Calculated properties

We ran PBEsol+DMFT on Mo3W (Fm-3m) and found that its computed band gap is 0.00 eV.
When the (11-20) surface plane of HgBiAs (P3m1) (4.1 Å thick film) is calculated with HISS+SOC, the computed band gap is 0.72 eV.
When CdSn2I6 (C2/m) is calculated with HSE12s, the computed band gap is 2.37 eV.
We ran HISS on the (110) surface of RaF2 (Fm-3m) (9.0 Å film) and found that its computed band gap is 7.75 eV.
When the (110) surface plane of MgHgSe2 (I-42d) (4.2 Å thick film) is calculated with HSE06 hybrid DFT, the computed band gap is 2.81 eV.
When Fr2NaLiTe2 (P-4m2) is calculated with HSE06 hybrid DFT, the computed band gap is 2.52 eV.
We ran HISS on the (101) surface of U2SbN2 (I4/mmm) (3.6 Å film) and found that its computed band gap is 0.00 eV.
When the (010) surface plane of MnZnF4 (P21/c) (7.2 Å thick film) is calculated with HSE06 hybrid DFT (remark: not the ground state), the computed band gap is 4.13 eV.
When the (110) surface plane of Mg2TaPt3 (P4/mmm) (8.1 Å thick film) is calculated with HSE06 hybrid DFT, the computed band gap is 0.00 eV.
When the (0001) surface plane of Mg2PtAl (P63/mmc) (12.9 Å thick film) is calculated with HSE12, the computed band gap is 0.00 eV.
We ran r2SCAN meta-GGA on the (110) surface plane of LaSO (Cmce) (8.0 Å thick film) and found that its computed band gap is 2.33 eV. In experiments on LaSO (Cmce), the optical gap is 2.56 eV (the onset of absorption within the sulphur pairs, at an unstated temperature, by diffuse reflectance, on a powder).
We ran r2SCAN+rVV10 on the (100) surface plane of CaCo2SiP (I4mm) (5.7 Å thick film) and found that its computed band gap is 0.00 eV.
We ran r2SCAN meta-GGA on Fe2Sc4SiGe3 (Cm) and found that its computed band gap is 0.00 eV.
When an atomically thin sheet of NiS6F2 (C2/m) (1-layer) is calculated with HSE06 hybrid DFT (remark: not the ground state; doubtful: the k-points may have missed a band edge, or a crossing of bands), the computed band gap is 2.47 eV.
When the (110) surface plane of IrRh2Pt (P4/mmm) (5.7 Å thick film) is calculated with r2SCAN+SOC, the computed band gap is 0.00 eV.
We ran HSE06 hybrid DFT on the (10-10) surface plane of Mg6La2Ge3 (P-62m) (7.1 Å thick film) and found that its computed band gap is 0.00 eV.